Computed values

| Formula | Space group | System | experimental value | Functional | Computed E$_{gap}$ [eV] |
|---|---|---|---|---|---|
| CsIS$_{3}$ | #160 | - | - | DFT-HSE06 | 1.93 |
| HfSSe | #156 | +2% (0001) biaxial strain | - | HSE12s | 1.36 |
| CrTaC | #156 | +0.75% (11$\bar{2}$0) biaxial strain | - | DFT-r2SCAN | 0.00 |
| BaInP | P3m1 | on the lattice of SrInP | - | PBEsol+D3(BJ) | 0.00 |
| Au$_{2}$Cs$_{3}$Br | #71 | - | - | DFT-HSE06 | 3.13 |
| MnCr$_{3}$Ta$_{2}$ | #166 | using the Ta$_{2}$V$_{3}$Mn cell parameters | - | DFT-r2SCAN | 0.00 |
| CuCd$_{5}$ | #47 | - | - | DFT-HSE06 | 0.00 |
| CuBiOTe | P4/nmm | +0.75% uniaxial strain along [100] | unstrained CuBiOTe (P4/nmm): band gap = 0.4 eV (optical measurement) | DFT-PBEsol | 0.00 |